Task: estimate the GFN1-xTB (tight binding) result for Al5P2As3 (space group I-4m2, #119).
Answer: V/N 22 A^3/atom

Q: What does HSE03 give for MAX-phase Ti2CGe (+1.5% (10-10) biaxial strain)?
A: The V/N is 13 A^3/atom.

Task: estimate the HSE06+BSE result for ScO2 (space group Immm, #71).
Answer: binding energy of the first direct exciton 1.403 eV and refractive index at λ = 589 nm from the Bethe–Salpeter equation 2.184

Q: What does HISS give for MoP (space group P-6m2, #187) (-2% (11-20) biaxial strain)?
A: The lowest Γ-point phonon frequency excluding acoustic modes (imaginary reported as negative) is 452.5 1/cm.

Task: estimate the vdW-DF3-opt1 result for CaMgBiCl (space group R-3m, #166) (remark: without LO-TO splitting).
Answer: highest Γ-point phonon frequency 248 1/cm

Q: What does PBEsol+D3(BJ) give for BaHgSbH (space group P4/nmm, #129)?
A: The density of states N(E) averaged over approximately E_F ± 0.2 eV is 0.179 states/eV per atom.

Task: estimate the r2SCAN result for Ru3P2 (space group P-3m1).
Answer: density of states N(E) averaged over approximately E_F ± 0.2 eV 0.466 states/eV per atom

Q: What does PET-MAD-S 1.6 (machine-learned potential) give for CuScTe2 (space group I-42d, #122)?
A: The arithmetic mean of the Voigt and Reuss shear moduli is 7.22 GPa, the isotropic Young's modulus in the Voigt–Reuss–Hill (VRH) scheme is 20.63 GPa, the c11 is 56.15 GPa, the c12 is 43.32 GPa, the c13 is 45.22 GPa and the c33 is 50.99 GPa.

Task: estimate the SevenNet-0 (machine-learned potential) result for Sc2BiO2 (space group I4/mmm, #139).
Answer: V/N 18 A^3/atom

Q: What does PBEsol give for Ga2Te3 (space group Cc, #9)?
A: The V/N is 31 A^3/atom.

Q: What does PBEsol give for beta-Si3N4?
A: The lowest Γ-point phonon frequency excluding acoustic modes (imaginary reported as negative) is 174.1 1/cm, the directionally averaged lattice thermal conductivity κ_L at 300 K is 155.8 W/mK, the phonon thermal conductivity κ_ph in the plane normal to c at 300 K is 106.8 W/mK, the c-axis phonon thermal conductivity κ_ph at T = 300 K is 253.8 W/mK and the directionally averaged lattice thermal conductivity at 300 K without isotope scattering is 162.5 W/mK.
Experiment gives it a thermal conductivity of 20 W/(m K) (ceramic, 300 to 1260 K, hot-pressed, mean over range), a thermal conductivity of 69 W/(m K) (in the basal plane, 300 K) and a thermal conductivity of 180 W/(m K) (β, single crystal, along c, single grain within a sintered ceramic, thermoreflectance microscopy).

Q: What does PBEsol give for HfNbSi2As2 (space group P4mm, #99)?
A: The V/N is 17 A^3/atom.

Q: What does LAK give for Hf2ZrSe4Te2 (space group P3m1, #156) (at 2 GPa)?
A: The density of states N(E) averaged over approximately E_F ± 0.2 eV is 0.154 states/eV per atom.

Task: estimate the PBEsol+D4 result for BN (space group F-43m).
Answer: V/N 6 A^3/atom
Experimentally, BN (F-43m) has a volume of 5.91 Å³/atom (diffraction).

Task: estimate the MS0 result for Cu3As2O8 (space group P-1, #2) (remark: not the ground state).
Answer: magnetic moment 0.2 Bohr magnetons per atom

Q: What does PBEsol give for Sc2HfRh2 (space group P-3m1)?
A: The c33 is 146.7 GPa, the c44 is 58.36 GPa, the Poisson's ratio ν_H in the Hill approximation is 0.340, the longitudinal sound velocity v_l (polycrystalline) is 4.715 km/s, the transverse wave speed c_T in a polycrystalline solid is 2.324 km/s and the Debye temperature derived from elastic moduli is 290.0 K.

Task: estimate the TASK result for tetragonal YOF (space group P4/nmm, #129).
Answer: theoretical band gap 6.9 eV
When YOF (R-3m) is measured, the band gap is 7.2 eV (powder).

Task: estimate the HSE06+D3(BJ) result for Tl2O2FI (space group Pmm2, #25).
Answer: density of states N(E) averaged over approximately E_F ± 0.4 eV 0.078 states/eV per atom

Task: estimate the TPSSh result for TiGeO4 (space group Cmmm, #65) (at 5 GPa).
Answer: theoretical min. direct gap 2.320 eV

Q: What does r2SCAN give for Mo2SiP (space group Pmn21, #31)?
A: The electron-phonon resistivity at 300 K is 51 μΩ·cm.

Task: estimate the Stillinger-Weber (force field) result for Cd3ZnS4 (space group P-43m, #215) (at 3 GPa).
Answer: V/N 23 A^3/atom

Task: estimate the r2SCAN result for LiPd2Ni9 (space group P-3m1, #164) (in the unit cell of LiPd2Cu9).
Answer: density of states N(E) averaged over approximately E_F ± 0.4 eV 0.868 states/eV per atom, spin polarization near the Fermi level -66.42 % and highest spin moment of any atom 0.843 Bohr magnetons

Q: What does TM give for Ti2PtAl3 (space group Cmmm, #65)?
A: The V/N is 15 A^3/atom.

Q: What does PBEsol give for Cs2Mg2SbBi (space group P4mm) (remark: without LO-TO splitting)?
A: The highest Γ-point phonon frequency is 245 1/cm.